Computed values

Crystal & Space group & Theory & Remark & Average volume per atom [A^3/atom] & expt. \\
\hline
Fe₂Mn₂NiPd₂ & I4mm & MACE-MPA-0 (machine-learned potential) & - & 13 & - \\
P₂PdW & P6₃/mmc & PET-OMat-S (machine-learned potential) & - & 15 & - \\
CoMn₂Ni & P4/mmm & PET-OMat-S (machine-learned potential) & - & 12 & - \\
CuS₄Zn₃ & P4̄3m & PET-OMAD-S (machine-learned potential) & - & 19 & - \\
GePbPd₆Sc & P6̄ & DFT-PBEsol & - & 16 & - \\
DyAl2Si2 & P-3m1 & DFT-PBEsol & not the ground state & 20 & volume 19.93 Å³/atom (diffraction) \\
BeCd₂Te₄Zn & Cm & DFT (r2SCAN) & - & 30 & - \\
ClF₃PdRb₂ & Amm2 & DFT-PBEsol & - & 22 & - \\
As₂CrSc & R3̄m & SevenNet-l3i5 (machine-learned potential) & - & 19 & - \\
Cu₂Fe₄Sc₅Zr & I4/mmm & DFT (r2SCAN) & - & 16 & - \\
GeO₄Si & Pmmm & SevenNet-0 (machine-learned potential) & - & 9 & - \\
Al₅Ni₄Ta & P4/mmm & SevenNet-l3i5 (machine-learned potential) & - & 13 & - \\
Ba2Ga2O5 & C2/m & DFT-PBEsol & - & 15 & - \\
SSeSiSn₂Te₂ & Cm & PET-OMat-S (machine-learned potential) & - & 36 & - \\
Ba₃S₅Si & P4̄3m & hybrid DFT (HSE06) & - & 31 & Ba3S5Si (Pnma): volume 27.44 Å³/atom (diffraction) \\
hexagonal barium bromide & P6̄2m & hybrid DFT (HSE06) & - & 34 & BaBr2 (Pnma): volume 33.90 Å³/atom (diffraction) \\
GaIrMgTi & F4̄3m & MACE-MPA-0+D3(BJ) (machine-learned potential) & - & 15 & - \\
O₁₅Sr₅Ta₄ & P3̄m1 & DFT-PBEsol & - & 13 & - \\
InScSe₃Zn & Cmcm & PET-OMat-S (machine-learned potential) & - & 25 & - \\
Ag₃CuPd₆Sb₂ & Cm & DFT-PBEsol & - & 16 & - \\
Mn2SiGe3 & Amm2 & DFT (LDA) & not the ground state & 13 & - \\
GaAl3AsPSb2 & Cm & DFT (LDA) & - & 25 & - \\
HfNbTi2C4 & Cm & DFT (r2SCAN) & - & 11 & - \\
Ba₃CrNb₂O₉ & P3̄m1 & DFT (r2SCAN) & - & 13 & - \\